La$_2$ZrScGe$_2$ (Immm)
functional: r2SCAN+D3(BJ)-ATM
V/N: 25.4 Å^3/atom

InGa$_2$P$_2$Sb (Cm)
functional: PBEsol
V/N: 24.3 Å^3/atom

Cd3Ga2 (P-3m1)
functional: LDA
V/N: 21.2 Å^3/atom

Co$_2$RhNi$_3$Mg$_6$ (Immm), biaxial ε$_∥$ = -1%, (001) plane
functional: HSE06
V/N: 13.5 Å^3/atom

AgAlSnS$_4$ (I-4)
functional: LDA
V/N: 22.3 Å^3/atom

InGa3N2As2 (R3m)
functional: HISS
V/N: 17.5 Å^3/atom

ordered Zr$_3$Ga$_{0.5}$Al$_{0.5}$ (P-6m2)
functional: PET-OMat-S (machine-learned potential)
V/N: 21.0 Å^3/atom

MgCuP (F-43m)
functional: PBEsol
V/N: 16.0 Å^3/atom

Ruddlesden–Popper Sr$_3$Ti$_2$O$_7$ (I4/mmm), biaxial ε$_∥$ = -1.6%, (001) plane
functional: LDA
V/N: 12.2 Å^3/atom
experiment: unstrained Sr3Ti2O7 (I4/mmm): volume 12.92 Å³/atom (diffraction)

Ca$_2$LaY (P4mm)
functional: rMS-RPBEl
V/N: 40.3 Å^3/atom

Pb$_2$CdSSe$_2$ (P-3m1)
functional: r2SCAN
V/N: 26.3 Å^3/atom

Ir$_3$Au (Cmmm)
functional: HSE06
V/N: 14.7 Å^3/atom

CaHgBr$_2$ (R-3m)
functional: PET-OMat-S (machine-learned potential)
V/N: 41.6 Å^3/atom

TlMgInCl$_6$ (P312)
functional: PET-MAD-S 1.6 (machine-learned potential)
V/N: 29.6 Å^3/atom

CaCP$_2$ (R-3m)
functional: MS2
V/N: 27.1 Å^3/atom

Hf$_2$W$_3$VC$_6$ (P3m1)
functional: r2SCAN
V/N: 10.8 Å^3/atom

ordered CoNiAs$_{0.25}$P$_{0.75}$ (I4mm), under an applied pressure of 5 GPa
functional: PET-OMAD-S (machine-learned potential)
V/N: 10.9 Å^3/atom

NiGa2Se4 (P-42m)
functional: WC
V/N: 22.5 Å^3/atom

HfZnGa$_2$ (C2/m)
functional: r2SCAN+D3(BJ)-ATM
V/N: 16.0 Å^3/atom

Cs2NaAlBrF5 (I4mm)
functional: LDA
V/N: 18.8 Å^3/atom

AgIn (I4$_1$/amd)
functional: PBEsol
V/N: 19.8 Å^3/atom

NaHSe (P21/m)
functional: LDA
V/N: 17.6 Å^3/atom

beta-Al$_2$TiO$_5$, biaxial ε$_∥$ = +1.5%, (100) plane
functional: PET-MAD-S 1.6 (machine-learned potential)
V/N: 10.3 Å^3/atom

MgS$_2$ (Pa-3), biaxial ε$_∥$ = -1%, (001) plane
functional: PET-OMAD-S (machine-learned potential)
V/N: 18.3 Å^3/atom

Cs$_2$MgPbSe$_4$ (I-42m)
functional: MS-B86bl
V/N: 36.9 Å^3/atom

NaAgAl$_2$S$_4$ (I-4), biaxial ε$_∥$ = +2%, (001) plane
functional: r2SCAN
V/N: 22.0 Å^3/atom

InScAl$_2$Sb$_4$ (I-4)
functional: PET-OMat-S (machine-learned potential)
V/N: 33.3 Å^3/atom

Na$_2$HgSiS$_3$Se (Cm)
functional: PBEsol+D3
V/N: 22.2 Å^3/atom

barium monoferrite (BaFe$_2$S$_4$)
functional: PBEsol
V/N: 20.1 Å^3/atom

CoPt5 (P-62m)
functional: EAM (force field)
V/N: 14.4 Å^3/atom

In$_2$AlAs$_2$Sb (I-4m2), under an applied pressure of 3 GPa
functional: mBEEF
V/N: 27.0 Å^3/atom

RuRh$_4$Ga$_5$ (P4/mmm)
functional: r2SCAN+rVV10
V/N: 13.4 Å^3/atom